Within r2SCANh, O substituting for F (next to 2 Cd) in Rb2MgCdF6 (P4/mmm) (1 in 18) is found to have a calculated occupied-unoccupied gap of 2.740 eV, a cell spin magnetic moment of 1 μ_B and a largest single-site spin moment (m_max) of 0.889 μ_B.
Within hybrid DFT (HSE06), a neutral Zn antisite on the Ti site (ZnTi) in HfTi2Zn3 (P4/mmm) (supercell size: 24 atoms) is found to have a calculated occupied-unoccupied gap of 0.000 eV.
Within DFT-LDA, In6N5As (Cm) is found to have a calculated occupied-unoccupied gap of 0.031 eV.
perovskite YVO3 (Pnma) was studied in hybrid DFT (HSE06), where its calculated occupied-unoccupied gap equals 2.399 eV and its largest single-site spin moment (m_max) equals 1.851 μ_B. When YVO3 (Pnma) is measured, the ordered moment is 1.6 μB (distorted perovskite, below 71 K, for V, neutron scattering).
Within DFT (r2SCAN), SnGe5 (P1) is found to have a calculated occupied-unoccupied gap of 0.000 eV.
FeNiSb6 (C2/m) was studied in hybrid DFT (HSE06), where its calculated occupied-unoccupied gap equals 0.038 eV.
A neutral In-on-As antisite (site 2 of 3) in InAl4As3Sb2 (Cm) (30-atom cell) was studied in DFT (PBEsol), where its calculated occupied-unoccupied gap equals 0.000 eV.
Within SCAN+rVV10, Ga-site Zn (ZnGa) (site 1 of 2) in Ga3AlN2P2 (Amm2) (1/18 substitution) is found to have a calculated occupied-unoccupied gap of 0.000 eV.
Y substituting for Sr (9-fold site) in Sr4Ti3O10 (I4/mmm) (12.5% Y) was studied in BLYP, where its calculated occupied-unoccupied gap equals 0.000 eV.
Within r2SCAN+rVV10, a neutral vacancy on the Ge sublattice (VGe) in CuCrGeS4 (C2/m) (supercell size: 28 atoms) (remark: doubtful: the moment doesn't fit the electron count, so bands are partly filled on this k-mesh) is found to have a calculated occupied-unoccupied gap of 0.000 eV.
Within optB88-vdW, a neutral vacancy on the Mo sublattice (VMo) (next to 4 Se and 2 Te) in WMoSe2Te2 (Pmm2) (supercell size: 24 atoms) is found to have a calculated occupied-unoccupied gap of 0.000 eV.
A neutral C interstitial in TiPtSi (Pnma) (24-atom cell) was studied in r2SCAN+SOC, where its calculated occupied-unoccupied gap equals 0.000 eV.
Cd substituting for In (next to 1 P and 3 Sb) in In2Al3P3Sb2 (R3m) (1 in 8) was studied in HSEsol, where its calculated occupied-unoccupied gap equals 0.000 eV.
Within DFT (PBEsol), a neutral vacancy on the As sublattice (VAs) (site 2 of 7) in Ga5Al3As7Sb (Pm) (supercell size: 32 atoms) is found to have a calculated occupied-unoccupied gap of 0.000 eV.
Within WC, Ag2PdO2 (Immm) is found to have a calculated occupied-unoccupied gap of 0.000 eV.
Within hybrid DFT (HSE06), a neutral P vacancy (site 5 of 7) in In4Al3P7 (R3m) (42-atom cell) is found to have a calculated occupied-unoccupied gap of 0.000 eV.
Within HSEsol, a neutral Ge vacancy (site 5 of 12) in SnGe12Si3 (P3m1) (64-atom cell) (remark: doubtful: the moment doesn't fit the electron count, so bands are partly filled on this k-mesh) is found to have a calculated occupied-unoccupied gap of 0.000 eV, a cell spin magnetic moment of 1.5 μ_B and a largest single-site spin moment (m_max) of 0.241 μ_B.
Te-site Se (SeTe) in HgGaSbTe (R3m) (12.5% Se-doped) was studied in DFT-LDA, where its calculated occupied-unoccupied gap equals 0.000 eV.
A neutral Al-on-P antisite in SrAl2P2 (P63/mmc) (40-atom cell) was studied in hybrid DFT (HSE06) (remark: doubtful: the moment doesn't fit the electron count, so bands are partly filled on this k-mesh), where its calculated occupied-unoccupied gap equals 0.000 eV, its cell spin magnetic moment equals 1 μ_B and its largest single-site spin moment (m_max) equals 0.062 μ_B.
Within r2SCAN-L, HgTe (F-43m) is found to have a calculated occupied-unoccupied gap of 0.000 eV.
Bi-site vanadium (next to 3 S) in sulphotsumoite (Bi3Te2S) (1/18 substitution) was studied in HSEsol, where its calculated occupied-unoccupied gap equals 0.105 eV, its cell spin magnetic moment equals 2 μ_B and its largest single-site spin moment (m_max) equals 1.940 μ_B.
Within TPSS, a neutral vacancy on the Ga sublattice (VGa) in In2GaP3 (Pmn21) (supercell size: 24 atoms) is found to have a calculated occupied-unoccupied gap of 0.000 eV.
Within DD-RSH-CAM, N substituting for S in W3MoS2Se6 (P-6m2) (1 in 6) (remark: doubtful: the moment doesn't fit the electron count, so bands are partly filled on this k-mesh) is found to have a calculated occupied-unoccupied gap of 0.000 eV, a cell spin magnetic moment of 0.778 μ_B and a largest single-site spin moment (m_max) of 0.171 μ_B.
Within DD-r2SCANH, Br-site Te (TeBr) (3-fold site) in KBr2Cl (Cm) (1/16 substitution) is found to have a calculated occupied-unoccupied gap of 2.811 eV, a cell spin magnetic moment of 1 μ_B and a largest single-site spin moment (m_max) of 0.571 μ_B.
Within DFT (r2SCAN), In4AsSb3 (Pmm2) is found to have a calculated occupied-unoccupied gap of 0.000 eV.
As-site C (CAs) (site 1 of 3) in Nb2AsP (C2) (25% C-doped) was studied in rev-vdW-DF2, where its calculated occupied-unoccupied gap equals 0.000 eV.
Within hybrid DFT (HSE06), In4NP3 (Amm2) is found to have a calculated occupied-unoccupied gap of 0.039 eV.
Within DFT (r2SCAN), Bi substituting for Sb (site 2 of 2) in Ga4As3Sb (Cm) (1 in 6) is found to have a calculated occupied-unoccupied gap of 0.000 eV.
Within DFT (PBEsol), Cd2Zn5S5Te2 (R3m) is found to have a calculated occupied-unoccupied gap of 0.076 eV.
Neutral interstitial P (P(i)) in InAl3P2As2 (Pm) (supercell size: 32 atoms) was studied in MS0, where its calculated occupied-unoccupied gap equals 0.000 eV.
Within rVV10, Se-site P (PSe) in Ag2Bi2O2SSe (P4mm) (1/4 substitution) is found to have a calculated occupied-unoccupied gap of 0.000 eV.
A neutral vacancy on the O sublattice (VO) in Ra2FeTaO6 (Fm-3m) (supercell size: 40 atoms) was studied in hybrid DFT (HSE06) (remark: not the ground state), where its calculated occupied-unoccupied gap equals 0.000 eV, its cell spin magnetic moment equals 18 μ_B and its largest single-site spin moment (m_max) equals 4.102 μ_B.